Simulation summary

revPBE+D3(BJ) gives Li$_{3}$Au (Fm$\bar{3}$m, cubic) a compression modulus of 47 GPa.

As measured, CuZn (Pm-3m) has a bulk modulus of 116.2 GPa (from measured elastic constants). MACE-MPA-0 (machine-learned potential) predicts that beta-brass (CuZn) has a compression modulus of 112 GPa.

DFT-PBEsol predicts that In4P3As (Cm) has a compression modulus of 64 GPa.

MACE-MPA-0+D3(BJ) (machine-learned potential) predicts that CsRbPb$_{2}$Cl$_{6}$ (P4/mmm, tetragonal) has a compression modulus of 23 GPa.

PET-MAD-S 1.6 (machine-learned potential) predicts that Y$_{4}$GaN$_{5}$ (R$\bar{3}$m, rhombohedral) has a compression modulus of 158 GPa.

DFT-PBEsol gives MgSnN$_{2}$ (R$\bar{3}$m, rhombohedral) a compression modulus of 170 GPa.

PET-OMat-S (machine-learned potential) gives CaAl2Si2-type BaCd$_{2}$As$_{2}$ a compression modulus of 43 GPa.

DFT-PBE gives Cd$_{2}$HgS$_{2}$Se (P3m1, trigonal) a compression modulus of 50 GPa.

optB88-vdW gives Cu3Au-type TiPt$_{3}$ a compression modulus of 237 GPa.

MACE-MPA-0 (machine-learned potential) predicts that ScTaPd$_{2}$Ga$_{2}$ (Pmc2$_{1}$, orthorhombic) has a compression modulus of 136 GPa.

PET-OMat-S (machine-learned potential) gives FeNiCdPb (P4mm, tetragonal) a compression modulus of 75 GPa.

SevenNet-0 (machine-learned potential) gives Y$_{2}$GeSiO$_{7}$ (Cm, monoclinic) a compression modulus of 129 GPa.

DFT-PBEsol gives Sn$_{3}$PbSeS$_{3}$ (Immm, orthorhombic) a compression modulus of 60 GPa.

In experiments on unstrained PbHfO3 (orthorhombic perovskite, Pbam), the bulk modulus is 142 GPa. DFT-r2SCAN gives PbHfO$_{3}$ (Pm$\bar{3}$m, cubic) (at the lattice parameters of PbTiO$_{3}$) a compression modulus of 317 GPa.

PET-OMAD-S+D3(BJ) (machine-learned potential) predicts that Cd6S2Se3Te (P3m1) has a compression modulus of 56 GPa.

DFT-PBEsol predicts that KSr$_{2}$AsCl$_{2}$ (P$\bar{6}$m2, hexagonal) has a compression modulus of 27 GPa.